Simulation summary

| compound | space group | case | functional | result | observed |
|---|---|---|---|---|---|
| MnZn2CoSe4 | P-42m | -0.75% uniaxial strain along [001] | SCAN | maximum atom-resolved spin moment 4.268 μ_B | - |
| MnS | I-4m2 | - | v2-sregTM | maximum atom-resolved spin moment 3.992 μ_B | MnS (Fm-3m): ordered moment = 4.54 μB (powder, for Mn, 4.2 K, neutron diffraction) |
| FeAuF6 | R-3 | -0.8% biaxial strain in the (10-10) plane | HSE06 hybrid DFT | maximum atom-resolved spin moment 4.190 μ_B; E(ε) − E(0) 0.377 meV/atom; average in-plane stress (tensile positive) -0.510 GPa | - |
| Ba2V3O9 | P2_1 | +1.5% strain applied along the [001] axis | r2SCAN+D3(BJ)-ATM | maximum atom-resolved spin moment 0.769 μ_B; E(ε) − E(0) 0.885 meV/atom; uniaxial stress (tension positive) 1.283 GPa | - |